DFT results

With DFT (PBE), we obtain for monoclinic CuCo2AlO4 (C2/m, #12) an average DOS within approximately ±0.2 eV of the Fermi level of 0.301 states/eV per atom.

Calculations on C14 TiMn2 ((0001) plane strained biaxially by -1.2%) with MACE-MPA-0 (machine-learned potential) yield a mean atomic volume of 13 Å3/atom. When unstrained TiMn2 (P63/mmc) is measured, the volume is 13.27 Å³/atom (diffraction).